Simulation summary

When cobalt diphosphide (space group Pa-3) is calculated with DFT-r2SCAN, the net magnetic moment μ is 0.00 Bohr magnetons per atom.
When potassium azide (space group C2/m) is calculated with DFT-r2SCAN, the calculated density is 1.66 g/cm^3, the energy relative to the most stable decomposition products is 23 meV/atom and the energy of cohesion is 3.97 eV/atom. When KN3 (I4/mcm) is measured, the density is 2.04 g/cm³ (293 K).
When post-perovskite IrNaO3 is calculated with DFT-r2SCAN, the E_f is -1.19 eV/atom.
We ran DFT-HSE06 on MnCd2MgTe4 (space group I-42m) and found that its calculated band-gap energy is 2.32 eV.
We ran r2SCAN+rVV10 on caesium dibromochloride (space group P4/mmm) and found that its calculated density is 2.96 g/cm^3, its energy relative to the most stable decomposition products is 100 meV/atom and its energy of cohesion is 2.39 eV/atom.
We ran r2SCAN+U on In3FeO6 (space group Ia-3) and found that its calculated density is 6.62 g/cm^3 and its energy relative to the most stable decomposition products is 38 meV/atom.
We ran DFT-r2SCAN on InTa3Se6 (space group P-62m) and found that its volume is 26.0 A^3/atom.
We ran r2SCAN with independent particles and HSE06's gap, at long wavelengths on chalcopyrite cadmium germanium diphosphide (gap: HSE06, wavelength: 589, thickness: 500) and found that its static refractive index in the independent-particle approximation is 3.17 and its long-wavelength birefringence in the independent-particle approximation is 0.008. Experiment gives CdGeP2 (I-42d) a refractive index of 3.15 (chalcopyrite, at 10600 nm) and a size of the birefringence of 0.0551 (at 850 nm, optically positive, prism).